## HfGe$_{2}$SiO$_{8}$ (Pmmm, no. 47)
PBEsol results
calculated minimum direct energy gap: 1.524 eV

## BaGaAlTe4 (I222)
r2SCAN results
calculated minimum direct energy gap: 1.427 eV

## InAlN$_{2}$ (P$\bar{4}$m2, no. 115), lattice fixed to that of GaAlN$_{2}$
GW (G₀W₀@PBE) results
calculated minimum direct energy gap: 2.974 eV
expt.: Al0.5In0.5N (alloy, wurtzite, P63mc): optical gap = 2.56 eV (film, sputtered on sapphire, degenerate n-type 10^20-10^21 cm-3, Burstein-Moss shifted)

## SrPbTi2O6 (I4mm)
HSE06 results
calculated minimum direct energy gap: 3.640 eV

## Hf$_{3}$ZrS$_{5}$Se$_{3}$ (Pm, no. 6), +3% uniaxial strain parallel to [100]
LDA results
calculated minimum direct energy gap: 0.257 eV

## Li$_{2}$GeO$_{3}$ (Cmc2$_{1}$, no. 36), +1% biaxial (010) strain at constant perpendicular cell length
r2SCAN results
calculated minimum direct energy gap: 4.542 eV
expt.: unstrained Li2GeO3 (Cmc21): optical gap = 6.0 eV

## ScGaO$_{3}$ (R3c, no. 161), P = 7.5 GPa
PW91 results
calculated minimum direct energy gap: 4.123 eV

## B1 RbCl
HSE06@PBE results
calculated minimum direct energy gap: 6.334 eV
expt.: band gap = 8.35 eV (NaCl structure)